DFT results

Compound  Symmetry  Case  Method  Result  experiment
hexagonal PtAu  P-6m2, hexagonal  (0001) in-plane biaxial strain of +2.25%  revPBE  lowest Γ-point phonon frequency excluding acoustic modes (imaginary reported as negative) 36.67 cm^-1  -
rutile titanium dioxide  -  (001) in-plane biaxial strain of +0.75%  DFT-PBE  lowest Γ-point phonon frequency excluding acoustic modes (imaginary reported as negative) -109.3 cm^-1; mean electronic dielectric constant ε∞ 7.880; long-wavelength index of refraction (isotropic average) 2.807  unstrained TiO2 (rutile, P42/mnm): electronic permittivity 7.37 (weighted mean over directions), refractive index 2.7 (in air)
hexagonal ZrN (zirconium nitride)  P6_3/mmc, hexagonal  -  DFT-PBEsol  lowest Γ-point phonon frequency excluding acoustic modes (imaginary reported as negative) 189.6 cm^-1  -
argutite (germania)  -  -0.8% [100] uniaxial strain  rigid-ion Morse (force field)  lowest Γ-point phonon frequency excluding acoustic modes (imaginary reported as negative) 217.6 cm^-1  -
monoclinic HfPtS2Se2  Pm, monoclinic  applied [010]–[100] shear of +2.25%  PET-OMAD-S+D3(BJ) (machine-learned potential)  lowest Γ-point phonon frequency excluding acoustic modes (imaginary reported as negative) 77.32 cm^-1  -
rhombohedral Ta2WCo9  R3m, rhombohedral  -  MACE-MPA-0 (machine-learned potential)  lowest Γ-point phonon frequency excluding acoustic modes (imaginary reported as negative) 85.45 cm^-1  -
hexagonal ScRh5  P6/mmm, hexagonal  -  MACE-MPA-0 (machine-learned potential)  lowest Γ-point phonon frequency excluding acoustic modes (imaginary reported as negative) -78.35 cm^-1  -
wurtzite gallium nitride  -  (0001) in-plane biaxial strain of -1.5%  DFT-PBEsol  lowest Γ-point phonon frequency excluding acoustic modes (imaginary reported as negative) 134.1 cm^-1; mean electronic dielectric constant ε∞ 5.740; long-wavelength index of refraction (isotropic average) 2.396  unstrained GaN (P63mc): electronic permittivity 5.3; unstrained GaN (wurtzite, P63mc): refractive index 2.33 (visible range)
hexagonal niobium diboride  -  -  DFT-PBEsol  lowest Γ-point phonon frequency excluding acoustic modes (imaginary reported as negative) 433.2 cm^-1  -
WSe2 (tungsten diselenide)  -  freestanding sheet  DFT-PBEsol  lowest Γ-point phonon frequency excluding acoustic modes (imaginary reported as negative) 173.4 cm^-1  -
orthorhombic Zr3Sn3N8  Imm2, orthorhombic  -  DFT-PBE  lowest Γ-point phonon frequency excluding acoustic modes (imaginary reported as negative) 65.04 cm^-1  -
B8 aluminum phosphide  -  (0001) in-plane biaxial strain of +1%  PET-OMat-S (machine-learned potential)  lowest Γ-point phonon frequency excluding acoustic modes (imaginary reported as negative) 152.0 cm^-1  -
c-boron nitride  -  (111) plane strained biaxially by +3%, remaining dimensions unchanged  DFT-PBEsol  lowest Γ-point phonon frequency excluding acoustic modes (imaginary reported as negative) 943.1 cm^-1; mean electronic dielectric constant ε∞ 4.695; long-wavelength index of refraction (isotropic average) 2.167; extraordinary minus ordinary refractive index -0.044  unstrained BN (F-43m): electronic permittivity 4.5, refractive index 2.1 (300 K, infrared); unstrained BN (hexagonal layered (hBN), P63/mmc): size of the birefringence 0.9 (single crystal, at 250 nm, optically negative, imaging spectroscopic ellipsometry)
β-nickel monoaluminide  -  (111) in-plane biaxial strain of -0.8%  DFT-PBE  lowest Γ-point phonon frequency excluding acoustic modes (imaginary reported as negative) 291.9 cm^-1  -
rhombohedral RuBi2FeO6  R3, rhombohedral  -  PET-OMat-S (machine-learned potential)  lowest Γ-point phonon frequency excluding acoustic modes (imaginary reported as negative) 84.34 cm^-1  -
tetragonal LiCu2SbI6  P4/m, tetragonal  -  PBE+D3(BJ)  lowest Γ-point phonon frequency excluding acoustic modes (imaginary reported as negative) -97.07 cm^-1  -
cubic Ir3Ga  Pm-3m, cubic  -  DFT-PBEsol  lowest Γ-point phonon frequency excluding acoustic modes (imaginary reported as negative) 85.88 cm^-1  -
orthorhombic Al4AsSb3  Amm2, orthorhombic  -  PET-OMAD-S (machine-learned potential)  lowest Γ-point phonon frequency excluding acoustic modes (imaginary reported as negative) 50.57 cm^-1  -
Ga2AlP2Sb  I-4m2  -  PET-MAD-S 1.6 (machine-learned potential)  lowest Γ-point phonon frequency excluding acoustic modes (imaginary reported as negative) 73.95 cm^-1  -
tetragonal NiO (nickel(II) oxide)  P4_2/mmc, tetragonal  +2% strain along [100], no Poisson relaxation  rigid-ion Morse (force field)  lowest Γ-point phonon frequency excluding acoustic modes (imaginary reported as negative) 105.9 cm^-1  -
trigonal Hg2SSe  P3m1, trigonal  -  Stillinger-Weber (force field)  lowest Γ-point phonon frequency excluding acoustic modes (imaginary reported as negative) 23.90 cm^-1  -
rhombohedral AsI3 (arsenic triiodide)  R-3, rhombohedral  4 GPa  rev-vdW-DF2  lowest Γ-point phonon frequency excluding acoustic modes (imaginary reported as negative) 51.75 cm^-1  -
tetragonal MgScCH  P4/mmm, tetragonal  -  SevenNet-l3i5 (machine-learned potential)  lowest Γ-point phonon frequency excluding acoustic modes (imaginary reported as negative) -59.03 cm^-1  -
Ga2Ir  P4/mmm  -  DFT (LDA)  lowest Γ-point phonon frequency excluding acoustic modes (imaginary reported as negative) 102.5 cm^-1  -
rhombohedral MgGeN2 (magnesium germanium nitride)  R3m, rhombohedral  -  WC  lowest Γ-point phonon frequency excluding acoustic modes (imaginary reported as negative) 146.4 cm^-1  -
stannite CZTSe  -  (100) in-plane biaxial strain of +1.5%  DFT-PBE  lowest Γ-point phonon frequency excluding acoustic modes (imaginary reported as negative) 58.04 cm^-1  -
rhombohedral Bi2Te3 (bismuth telluride)  R-3m, rhombohedral  (0001) in-plane biaxial strain of +1.2%  PBE+D3(BJ)  lowest Γ-point phonon frequency excluding acoustic modes (imaginary reported as negative) 42.01 cm^-1  -
cubic CoCu3  Pm-3m, cubic  -  DFT-PBEsol  lowest Γ-point phonon frequency excluding acoustic modes (imaginary reported as negative) 180.2 cm^-1  -
B1 aluminum nitride  -  (111) in-plane biaxial strain of -1.6%  PET-MAD-S 1.6 (machine-learned potential)  lowest Γ-point phonon frequency excluding acoustic modes (imaginary reported as negative) 486.8 cm^-1  -
IrSb3  Im-3  -2.4% uniaxial strain along [111], other dimensions held  DFT-r2SCAN  lowest Γ-point phonon frequency excluding acoustic modes (imaginary reported as negative) 85.07 cm^-1  -
trigonal RuCu2Co3  P3m1, trigonal  -  MACE-MPA-0 (machine-learned potential)  lowest Γ-point phonon frequency excluding acoustic modes (imaginary reported as negative) 63.30 cm^-1  -
Sr2RuSnO6  I4/m  -  SevenNet-0 (machine-learned potential)  lowest Γ-point phonon frequency excluding acoustic modes (imaginary reported as negative) -81.20 cm^-1  -